DFT results

We ran HSE06 on Rb₂KAu₃As₂ (rubidium potassium gold arsenide) (space group R-3m) and found that its calculated band gap is 1.67 eV.
We ran LDA on Ta₄NiSi (tantalum nickel silicide) (space group I422) and found that its volume is 15.2 Å³/atom.
We ran r2SCAN on L-Mg₂NF and found that its bulk modulus is 113 GPa.
When Li₂Zn₃Ga intermetallic (space group P6₃/mmc) is calculated with r2SCAN, the share of sunlight that a flat surface absorbs is 33 %, the plasmonic quality −ε1/ε2 at 250 nm is 1.45, the reflectance at 250 nm is 67 % and the transmittance of daylight through a film 10 nm thick is 12 %.
We ran phonons alone in r2SCAN, at 300 K on SrPdGa₃ intermetallic (space group Cmcm) and found that its mean free path of electrons at 300 K in r2SCAN is 11.3 nm.
When CaCuH₃ (calcium copper hydride) (space group Pm-3m) is calculated with isotropic Eliashberg theory in PBEsol, the superconducting temperature by isotropic Eliashberg theory is 0.0 K.
When Sr₂Au₂GeSi (space group P-6m2) is calculated with r2SCAN, the largest atomic moment is 0.09 μB, the magnetisation is 0.05 T, the size of the spin polarisation at Fermi level is 54 % and the lead of parallel spins over the best other order is 9.3 meV per magnetic atom.
When CaMgSi₂P₄ (space group C2) is calculated with r2SCAN+rVV10, the formation energy is -0.61 eV/atom.
In experiments on CsPbI3 (Pnma), the formation enthalpy is -538.9 kJ/mol (solution calorimetry in DMSO). When CsPbI₃ (cesium lead iodide) (space group Cmcm) is calculated with r2SCAN+rVV10, the formation energy is -1.18 eV/atom.
When ScMgIr₂ intermetallic (space group Fm-3m) is calculated with PBEsol with the coupling to phonons, the Sommerfeld coefficient γ is 4.79 mJ/(mol K²).
We ran HSE06 on Sn₂SeBr₂ (space group P2₁/m) and found that its calculated band gap is 1.64 eV.
We ran r2SCAN+rVV10 on KMnP (potassium manganese phosphide) (space group P4/nmm) and found that its density is 3.11 g/cm³, its energy above competing phases is -137 meV/atom and its cohesive energy is 3.34 eV/atom.
We ran Boltzmann equation in PET-MAD, on a structure that the potential relaxed and DFT didn't on Ga₂SiAs₂ (space group Imm2) (temperature: 300, grain: 50) and found that its share of the lattice thermal conductivity that is tunnelling between modes at 300 K by the Boltzmann equation in a learned potential is 1 %, its share of the heat-carrying phonons' scattering that is by four-phonon collisions at 300 K by the Boltzmann equation in a learned potential is 8 %, its free path beyond which half of the heat is carried at 300 K by the Boltzmann equation in a learned potential is 228.7 nm and its mean lattice thermal conductivity in grains of 50 nm at 300 K by the Boltzmann equation in a learned potential is 6.91 W/(m K).
When MgHgPb intermetallic (space group P4mm) is calculated with r2SCAN, from the optical spectrum, the plasma energy of the free electrons is 6.51 eV.
When BaTiO3 (Pm-3m) is measured, the volume is 13.61 Å³/atom (diffraction). When BaTiO₃ (barium titanium oxide) (space group R3m) is calculated with r2SCAN, the volume is 26.9 Å³/atom.
We ran r2SCAN+rVV10 on PrP (praseodymium phosphide) (space group Fm-3m) and found that its formation energy is -1.77 eV/atom.